{"formula": "MoSSe", "case": "2D form, in-plane εxx = εyy = +3%", "xc": "vdW-DF-cx", "remark": "without LO-TO splitting", "ω_max(Γ) [cm-1]": 421}
{"formula": "Ca2HfRuO6", "sg": "P4/mmm", "xc": "SevenNet-0 (machine-learned potential)", "remark": "without LO-TO splitting", "ω_max(Γ) [cm-1]": 759}
{"formula": "cubic ordered AlSb0.25As0.75", "sg": "P-43m, cubic", "xc": "GFN1-xTB (tight binding)", "remark": "without LO-TO splitting", "ω_max(Γ) [cm-1]": 363}
{"formula": "tetragonal PbSnO2", "sg": "P4mm, tetragonal", "case": "ε_biax = -4.5% in the (001) plane, all other strains zero", "xc": "PBE+D3(BJ)", "remark": "without LO-TO splitting", "ω_max(Γ) [cm-1]": 514}
{"formula": "tetragonal ordered Sn0.5Ge0.5", "sg": "I-4m2, tetragonal", "xc": "r2SCAN", "remark": "without LO-TO splitting", "ω_max(Γ) [cm-1]": 242}
{"formula": "orthorhombic PtIrTaW", "sg": "Pmm2, orthorhombic", "xc": "MACE-MPA-0 (machine-learned potential)", "remark": "without LO-TO splitting", "ω_max(Γ) [cm-1]": 152}
{"formula": "zinc-blende SiGe", "sg": "F-43m", "xc": "SCAN", "remark": "without LO-TO splitting", "ω_max(Γ) [cm-1]": 419, "expt.": "Si0.5Ge0.5 (diamond-type random alloy, Fd-3m): highest zone-centre phonon = 490 cm⁻¹ (film, 300 K, Raman scattering)"}
{"formula": "trigonal AlScBiN3", "sg": "P3m1, trigonal", "xc": "PET-MAD-S 1.6 (machine-learned potential)", "remark": "without LO-TO splitting", "ω_max(Γ) [cm-1]": 628}
{"formula": "cubic PbSe", "sg": "Fm-3m, cubic", "case": "using the PbS cell parameters", "xc": "LDA", "remark": "without LO-TO splitting", "ω_max(Γ) [cm-1]": 86, "expt.": "unstrained PbSe (NaCl type, Fm-3m): zone-centre TO phonon = 44 cm⁻¹ (77 K)"}
{"formula": "rhombohedral BiSbSe3", "sg": "R3m, rhombohedral", "case": "(0001)-plane biaxial strain: +1%", "xc": "LDA", "remark": "without LO-TO splitting", "ω_max(Γ) [cm-1]": 195}
{"formula": "SnGe2Si3N8", "sg": "Pm", "case": "+2.4% biaxial strain in the (010) plane, other dimensions held", "xc": "r2SCAN", "remark": "without LO-TO splitting", "ω_max(Γ) [cm-1]": 1008}
{"formula": "orthorhombic Al3N2P", "sg": "Imm2, orthorhombic", "xc": "SevenNet-0 (machine-learned potential)", "remark": "without LO-TO splitting", "ω_max(Γ) [cm-1]": 577}